Computed values

formula & symmetry & system & functional & remark & result & experiment \\
\hline
alpha-MgCl2 & R-3m, no. 166 & - & DD-RSH-CAM & - & calculated DD-RSH-CAM band gap 9.02 eV & band gap 9.2 eV \\
tetragonal AcOI & P4/nmm, no. 129 & - & r2SCAN+D4 & - & volume per atom 28 Å³ per atom & - \\
cubic CaPt3O4 (calcium platinum oxide) & Pm-3n, no. 223 & (211) surface & r2SCAN+rVV10 & - & work function Φ 5.0 eV & - \\
hexagonal NdRu3B2 (neodymium ruthenium boride) & P6/mmm, no. 191 & - & r²SCAN & - & density ρ 9.68 g/cm3; E_hull (compound itself excluded from the hull) 38 meV per atom; electronic density of states at the Fermi level N(EF) 0.62 per eV per atom & - \\
monoclinic Cs3Cu5O4 (cesium copper oxide) & C2/m, no. 12 & - & r2SCAN+rVV10 & - & ΔEf -1.0 eV atom⁻¹ & - \\
LaPtSi2 & Cmcm & - & r²SCAN & - & volume per atom 20 Å³ per atom & - \\
4H-SiC, doped with 10^20.25 cm⁻³ Al, grown at 2100 °C with anion share 1 and 10^−1 bar of hydrogen & - & - & HSE06 defect energies in mass action & hydrogen from H2 or its compound with the anion, whichever gives it the lower chemical potential & base-10 logarithm of the hole concentration per cm³ 19.29; dopant supersaturation 0.0494 eV & - \\
tetragonal KSr2PdH5 (potassium strontium palladium hydride) & I4/mcm, no. 140 & - & r²SCAN & - & net spin moment 0.0 Bohr magnetons per atom & - \\
B2 ScRu & Pm-3m, no. 221 & - & r²SCAN & - & volume per atom 16 Å³ per atom & volume 16.43 Å³/atom (diffraction) \\
tetragonal TbCuAs2 (terbium copper arsenide) & P4/nmm, no. 129 & - & r²SCAN & 4f levels left out & calculated energy gap 0.0 eV & - \\
orthorhombic Ac-Pd-Al compound AcPd2Al3 & Cmcm, no. 63 & - & r²SCAN & - & ΔEf -0.8 eV atom⁻¹ & - \\
hexagonal Mo3TcC4 (molybdenum technetium carbide) & P-6m2, no. 187 & - & r²SCAN & - & ΔEf -0.1 eV atom⁻¹ & - \\